DFT results

## WTaC2 in Imm2, cell parameters taken from TaWN2
BEEF-vdW results
density of electronic states g(E) within roughly 0.2 eV on either side of the Fermi level: 0.617 states/eV per atom

## NiCoGe2Si2 in R3m, (0001) biaxial strain, ε = +3%
DFT-LDA results
density of electronic states g(E) within roughly 0.2 eV on either side of the Fermi level: 0.282 states/eV per atom

## NiCoFe in Amm2
r²SCAN results
density of electronic states g(E) within roughly 0.2 eV on either side of the Fermi level: 0.723 states/eV per atom
spin polarization P close to the Fermi level: -62.60 %
highest spin magnetic moment among all atomic sites: 2.905 μ_B

## Al7Ti3 in C2/m, (001) biaxial strain, ε = -2.4%
GGA-PBEsol results
density of electronic states g(E) within roughly 0.2 eV on either side of the Fermi level: 0.472 states/eV per atom
elastic strain energy: 15.34 meV/atom
average in-plane stress (tensile positive): -6.396 GPa

## RhPtAgAl in F-43m
r2SCAN-L results
density of electronic states g(E) within roughly 0.2 eV on either side of the Fermi level: 0.612 states/eV per atom
avg. Fermi velocity v_F: 4.339 10⁵ m/s

## ZrAl3-type Pd3Mn
GGA-PBEsol results
density of electronic states g(E) within roughly 0.2 eV on either side of the Fermi level: 0.944 states/eV per atom
spin polarization P close to the Fermi level: 1.41 %
highest spin magnetic moment among all atomic sites: 3.859 μ_B
expt.: ordered moment = 4 μB (powder, for Mn, neutron diffraction)

## LiCo2Zr2 in Immm, under uniaxial strain of -3% in the [010] direction
GGA-PBEsol results
remark: doubtful: the average over energy may be far from the value at the Fermi level itself, and can even change the other way
density of electronic states g(E) within roughly 0.2 eV on either side of the Fermi level: 0.825 states/eV per atom

## HfZr2S2Te4 in Cm, +2.4% biaxial strain in the (001) plane
SG4 results
density of electronic states g(E) within roughly 0.2 eV on either side of the Fermi level: 0.177 states/eV per atom

## Al2Fe3 in Fdd2
OFR2 results
remark: doubtful: the average over energy may be far from the value at the Fermi level itself, and can even change the other way
density of electronic states g(E) within roughly 0.2 eV on either side of the Fermi level: 0.647 states/eV per atom

## Al3Pt2 in P-3m1
LAK results
density of electronic states g(E) within roughly 0.2 eV on either side of the Fermi level: 0.162 states/eV per atom

## TiMoSSe3 in Pm
r2SCAN+rVV10 results
density of electronic states g(E) within roughly 0.2 eV on either side of the Fermi level: 0.552 states/eV per atom

## MnFeCoNi in R3m, +4.5% biaxial strain in the (0001) plane
GGA-PBEsol results
density of electronic states g(E) within roughly 0.2 eV on either side of the Fermi level: 1.429 states/eV per atom
avg. Fermi velocity v_F: 2.382 10⁵ m/s
spin polarization P close to the Fermi level: -15.12 %
highest spin magnetic moment among all atomic sites: 2.409 μ_B
elastic strain energy: 57.84 meV/atom
average in-plane stress (tensile positive): 17.93 GPa

## Ga2Ti5N3 in R-3m
WC results
density of electronic states g(E) within roughly 0.2 eV on either side of the Fermi level: 0.521 states/eV per atom

## Ru4AgIr2 in Imm2, pressurized to 2 GPa
r²SCAN results
density of electronic states g(E) within roughly 0.2 eV on either side of the Fermi level: 0.953 states/eV per atom

## Cu3Ni2Co2 in Imm2, under uniaxial strain of -0.5% in the [001] direction
HSE results
density of electronic states g(E) within roughly 0.2 eV on either side of the Fermi level: 0.342 states/eV per atom
spin polarization P close to the Fermi level: -34.26 %
highest spin magnetic moment among all atomic sites: 2.207 μ_B

## NiPtCo2 in Pmma, pressurized to 8 GPa
GGA-PBEsol results
density of electronic states g(E) within roughly 0.2 eV on either side of the Fermi level: 1.090 states/eV per atom
spin polarization P close to the Fermi level: -46.27 %
highest spin magnetic moment among all atomic sites: 1.686 μ_B